Within DFT (LDA), A15 V3Au is found to have a volume of 13.6 Å³/atom. Measurements on V3Au (Pm-3m) find a volume of 15.57 Å³/atom (diffraction).

Within DFT (LDA), ReB2-type OsB2 is found to have a volume of 8.9 Å³/atom. When OsB2 (Pmmn) is measured, the volume is 9.14 Å³/atom (diffraction).

Within DFT-r2SCAN, CdHgSTe (space group Pmm2) (-0.8% biaxial strain in the (001) plane) is found to have a volume of 30.0 Å³/atom.

NiSe (space group P4_2/mmc, tetragonal) was studied in AM05, where its volume equals 18.3 Å³/atom. Experimentally, NiSe (P63/mmc) has a volume of 15.51 Å³/atom (diffraction).